First-principles data

We ran DFT (r2SCAN) on gallium aluminum phosphide (GaAl$_2$P$_3$) (space group P3m1, no. 156) and found that its volume is 20.6 Å3/atom. When copper oxide (Cu$_2$O) (space group Pn$\bar{3}$m, no. 224) (at 8 GPa) is calculated with DFT (r2SCAN), the length of lattice vector a is 4.181 Å, the volumetric mass density is 6.503 g cm⁻³, the mean NN distance is 1.810 Å, the minimum first-shell distance around O is 1.810 Å, the distance from oxygen to the furthest atom in its first coordination sphere is 1.810 Å and the volume strain ε$_V$ is -5.278 %. As measured, Cu2O (Cu2O type, Pn-3m) at ambient pressure has a density of 6.1 g/cm³ (293 K, X-ray density). As measured, Cu2O (cuprite, Pn-3m) at ambient pressure has a = 4.27 Å. When Ba$_2$NH (space group R$\bar{3}$m, no. 166) (+0.5% biaxial strain in the (0001) plane) is calculated with RPBE, the calculated direct gap E$_g$,dir is 1.619 eV. When vanadium tungsten carbide (VWC) (space group I$\bar{4}$m2, no. 119) is calculated with PET-MAD-S 1.6 (machine-learned potential), the stiffness matrix element C44 is 84.01 GPa, the isotropic Poisson ratio (VRH) is 0.317, the isotropic aggregate V$_P$ is 5.792 km/s, the speed of sound (shear waves, polycrystal) is 2.997 km/s and the θ$_D$^el is 439.7 K. When Cu2BrCl (space group P-4m2) is calculated with DFT (PBEsol), the speed of sound (shear waves, polycrystal) is 1.535 km/s and the θ$_D$^el is 190.3 K. When B20 CoSi (space group P2$_1$3, no. 198) is calculated with DFT (PBEsol), the calculated band-gap energy is 0.00 eV. When In2PSb (space group P-4m2) is calculated with DFT (PBEsol), the volume is 29.8 Å3/atom. We ran DFT (PBEsol) on sphalerite ZnTe (at 3 GPa) (remark: without LO-TO splitting) and found that its highest optical phonon frequency at Γ is 199 1/cm. Experimentally, ZnTe (F-43m) at ambient pressure has a highest zone-centre phonon of 176.8 cm⁻¹ (inelastic neutron scattering at room temperature).